Calculated properties

Calculations on CuNbSe2 in P63mc with r2SCAN+rVV10 yield a net magnetization of 0.0 μB/atom.
With r2SCAN, harmonic, we obtain for ScRhH3 in Cmcm, orthorhombic a r2SCAN frequency of the lowest optical mode at Γ (negative values denote imaginary frequencies) of 146 cm^-1, a r2SCAN maximum zone-center phonon frequency without the nonanalytic correction of 1778 cm^-1, a lowest cell-doubling phonon frequency (r2SCAN, negative if imaginary) of 63 cm^-1, a softest unstable phonon frequency calculated with the r2SCAN functional (negative, or 0 if there is none) of 0 cm^-1, a highest phonon frequency calculated with r2SCAN of 1784 cm^-1 and a first moment of the normalized r2SCAN phonon density of states of 710 cm^-1.
With r2SCAN+rVV10, we obtain for K2SnAs2 in Ibam, orthorhombic an E_form of -0.5 eV atom⁻¹.
With r²SCAN, we obtain for TbNbRu2 in Fm-3m, cubic (temperature: 300) an undoped Seebeck coefficient at 300 K on which both scattering models agree of 0 μV K⁻¹.
Calculations on HoCuAl2 in Cmcm, orthorhombic with phonons alone in r2SCAN, at 300 K yield a r2SCAN electron mean free path at 300 K of 10.0 nm.
Calculations on Rb2UTiO6 in R3m, rhombohedral with r²SCAN yield a static dielectric constant κ of 167.
With r2SCAN+D4, we obtain for BiNbO4 in C2/c, monoclinic an average volume per atom of 13 Å3/atom. In experiments on BiNbO4 (P-1), the volume is 13.55 Å³/atom (diffraction).
With r²SCAN, we obtain for Ni2Zn3 in P21/m, monoclinic a net magnetization of 0.0 μB/atom.
Calculations on Zr3Pb in I4/mmm, tetragonal with phonons alone in r2SCAN, at 300 K yield an electron MFP at 300 K of 2.7 nm.
Calculations on As2O3Te2Cl8 in I-4 with r2SCAN+D4 yield an average volume per atom of 27 Å3/atom.
Calculations on NaTh3PbAs3 in Pm-3m, cubic with HSE06 with spin-orbit coupling yield an energy gap Eg from HSE06 with spin-orbit interaction of 0.00 eV and a HSE06 topological band gap of 0.00 eV.
Calculations on LiVN2 in P4/nmm, tetragonal (temperature: 300) with Boltzmann equation in PET-OMat (on a structure that the potential relaxed and DFT didn't) yield an average lattice thermal conductivity at 300 K from the Boltzmann transport equation with a machine-learned potential of 11.90 W/(m K), a highest principal lattice thermal conductivity at 300 K from the Peierls–Boltzmann equation with a machine-learned force field of 13.10 W/(m K), a MLIP-BTE phonon thermal conductivity at 300 K, minimised over all directions of 9.40 W/(m K), a κL,max/κL,min at 300 K (MLIP, BTE) of 1.40, a directionally averaged lattice thermal conductivity κL of the isotopically pure crystal at 300 K from the phonon BTE with an ML potential of 12.00 W/(m K) and an average phonon broadening relative to mode frequency at 300 K from the BTE with a machine-learning force field of 2.7 %.
With PBEsol with the coupling to phonons, we obtain for ThBi in Pm-3m an electronic heat capacity coefficient γel of 10.80 mJ/(mol K²).
With r2SCAN+rVV10, we obtain for marcasite-type OsSb2 a mh* along the heaviest direction of 0.80 m₀, a splitting between the top two valence bands at the VBM of 0.00 eV, a smallest splitting between the lowest and next conduction bands near the conduction band minimum of 0.58 eV, a minimum VB1–VB2 splitting over states near the VBM of 0.00 eV and a heavier-carrier mean m* of 0.66 m₀.
Calculations on BaGa2SnSe6 in P1, triclinic with r²SCAN (remark: without LO-TO splitting) yield a highest Γ-point phonon frequency of 266 cm^-1.
With r²SCAN, we obtain for BiAuO2 in P21/m, monoclinic an E_form of -0.8 eV atom⁻¹.